Computed values

crystal, symmetry, system, observed, method, result
tetragonal GeO₂, -, uniaxial strain ε = -0.75% along [001], "unstrained GeO2 (P42/mnm): a = 4.396 Å (298 K, X-ray powder diffraction); unstrained GeO2 (tetragonal, P42/mnm): density = 6.239 g/cm³ (298 K)", DFT (PBEsol), lattice constant a 4.438 angstrom; c-axis lattice parameter 2.865 angstrom; density 6.157 g/cm³; ⟨d_NN⟩ 1.879 angstrom; shortest O–neighbor distance in the first coordination shell 1.879 angstrom; d_max from O to its first coordination shell 1.922 angstrom
orthorhombic In₂GaSb₃, #44, uniaxial strain ε = -3% along [010], -, r2SCAN meta-GGA, lattice constant a 4.540 angstrom; b 13.20 angstrom; c-axis lattice parameter 6.514 angstrom; density 5.656 g/cm³; ⟨d_NN⟩ 2.706 angstrom; shortest In–neighbor distance in the first coordination shell 2.813 angstrom
Pb2ZrTiO6, I4mm, -, -, DFT (PBEsol), lattice constant a 5.669 angstrom; c-axis lattice parameter 8.298 angstrom; density 8.089 g/cm³; ⟨d_NN⟩ 2.050 angstrom; closest interatomic contact involving lead 2.544 angstrom
trigonal Pb₃SSeTe, #156, -, -, DFT-LDA, lattice constant a 4.301 angstrom; c-axis lattice parameter 10.53 angstrom; density 8.465 g/cm³; ⟨d_NN⟩ 2.998 angstrom